At the HSE03 level, IrLaPtSi2 [P4/nmm, no. 129] shows a calculated band gap Eg of 0.0 eV.

At the optB88-vdW level, Ba2N [R-3m, no. 166] shows an electronic DOS in a window of about ±0.2 eV centered on the Fermi energy of 0.634 states/eV per atom and a mean Fermi velocity ⟨vF⟩ of 2.765 10⁵ m/s.

According to rVV10, NbPtSe2Te2 [P-3m1] has a V/N of 25 Å3/atom.

According to HSE06, O3PbZr [Amm2, no. 38] has a calculated band gap Eg of 3.7 eV.

At the v2-sregTM level, Co2Ge3Pt5Si [P3m1, no. 156] shows an electronic DOS in a window of about ±0.4 eV centered on the Fermi energy of 0.533 states/eV per atom.

According to GLLB-SC, Bi2FInO4 [C2/m, no. 12] (-1.6% (001) biaxial strain) has a calculated band gap Eg of 4.0 eV.

According to MGGAC, C15H26O3S [P1] (at 1 GPa) (remark: doubtful: the cell may not be fully relaxed) has a harmonic mean of the directional hole effective masses of 4.145 m₀.

According to M06-SX, SiSe2 [P-3m1] (+2.25% biaxial strain in the (0001) plane, other dimensions held) has a calculated lowest direct band-gap energy E_dir of 2.015 eV and a harmonic mean of the directional hole effective masses of 0.370 m₀.

According to HSE06+D3(BJ), As4CsN3O6 [P6/mmm, no. 191] has an average electron effective mass of 0.42 m₀.

At the PBEsol level, Al [Fm-3m, no. 225] shows a K0 of 83 GPa. In experiments on it, the bulk modulus is 70 GPa (approximate).

At the v2-sregTM level, Fe2GeSbZr2 [I-42d, no. 122] (ferromagnetic configuration) shows an electronic DOS in a window of about ±0.4 eV centered on the Fermi energy of 0.579 states/eV per atom, a spin polarization around the Fermi energy of -70.38 % and a largest atomic spin magnetic moment of 1.584 μB.

According to optB88-vdW, wurtzite HgTe has a V/N of 38 Å3/atom. Experimentally, HgTe (F-43m) has a volume of 33.50 Å³/atom (diffraction).

At the MACE-MPA-0 (machine-learned potential) level, Al3Ca2MgNi4 [P-4m2, no. 115] shows a V/N of 18 Å3/atom.

At the r²SCAN level, Be2Zn5S7 [R3m] shows a theoretical density of 3.726 g/cm^3, a mean nearest-neighbour distance of 2.240 angstrom, a length of lattice vector a of 3.704 angstrom, a unit-cell parameter c of 64.06 angstrom and a mean distance between the beryllium site and the 4 closest atoms of 2.200 angstrom.

At the r2SCAN+D3(BJ) level, BiCsKLaS4 [P2/m, no. 10] (lattice parameters set to CsKLaBiSe4 values) (remark: doubtful) shows an average electron effective mass of 0.40 m₀.

At the MACE-MPA-0 (machine-learned potential) level, Co2Fe3Ni6Pd [Pmm2, no. 25] shows a formation energy from the elements of -0.1 eV atom⁻¹.

At the HSE06 level, Hf2S2SeTe [Imm2, no. 44] (remark: doubtful) shows a calculated band gap Eg of 0.2 eV.

According to r²SCAN, AgGe2SnTe4 [P2/m, no. 10] (+1.5% uniaxial strain parallel to [010]) has a length of lattice vector a of 7.326 angstrom, a lattice parameter b of 4.302 angstrom, a unit-cell parameter c of 7.362 angstrom, a theoretical density of 6.700 g/cm^3, a mean nearest-neighbour distance of 2.974 angstrom and a shortest Te–neighbor distance in the first coordination shell of 2.939 angstrom.

According to r²SCAN, Fe2Ga3 [P-3m1, no. 164] has a V/N of 15 Å3/atom.

According to PBEsol, BaAg4Sn [F-43m] has a longitudinal sound velocity vl (polycrystalline) of 3.485 km/s, an aggregate shear-wave velocity VS of 1.724 km/s and a Debye characteristic temperature from elastic data of 206.4 K.

At the MACE-MPA-0 (machine-learned potential) level, Y4CuSeS2 [P2/m] shows a V/N of 23 Å3/atom.

According to HSE06, BaBiO6ScSr [R3, no. 146] has a calculated band gap Eg of 3.8 eV.

According to PBEsol, Zr4RuAlC2 [P-6m2] has a formation energy from the elements of -0.6 eV atom⁻¹.

According to r²SCAN, MnPd4 [P-1, no. 2] (+0.5% uniaxial strain parallel to [010]) has a V/N of 15 Å3/atom.

At the r²SCAN level, CaO4Pb3 [Cmmm, no. 65] shows a K0 of 102 GPa.

At the PET-OMat-S (machine-learned potential) level, Fe4IrPd3 [P4/mmm, no. 123] shows a formation energy from the elements of 0.0 eV atom⁻¹.

At the PET-OMat-S (machine-learned potential) level, Hg2S5Se2Zn5 [R3m, no. 160] shows a K0 of 58 GPa.

At the PBEsol level, Al3CoTi2 [Cmmm, no. 65] shows a net spin moment of 0.2 μB/atom.

At the r²SCAN level, ordered AlAs0.25Sb0.75 [I-42m, no. 121] shows a theoretical density of 4.101 g/cm^3, a mean nearest-neighbour distance of 2.558 angstrom, a length of lattice vector a of 6.057 angstrom, a unit-cell parameter c of 12.10 angstrom and a mean distance between the aluminum site and the 4 closest atoms of 2.624 angstrom.

At the rVV10 level, ordered HfBr2.5Cl0.5 [Amm2, no. 38] shows an electronic DOS in a window of about ±0.2 eV centered on the Fermi energy of 0.477 states/eV per atom and a Poisson's ratio (Voigt–Reuss–Hill average) of 0.254.

According to HSE06, InO2Tl [Ima2, no. 46] has a calculated lowest direct band-gap energy E_dir of 2.914 eV.

According to LDA+SOC, Rh7Ag [Fm-3m] has a Poisson's ratio (Voigt–Reuss–Hill average) of 0.293, a longitudinal sound velocity vl (polycrystalline) of 6.095 km/s, an aggregate shear-wave velocity VS of 3.296 km/s and a Debye characteristic temperature from elastic data of 459.4 K.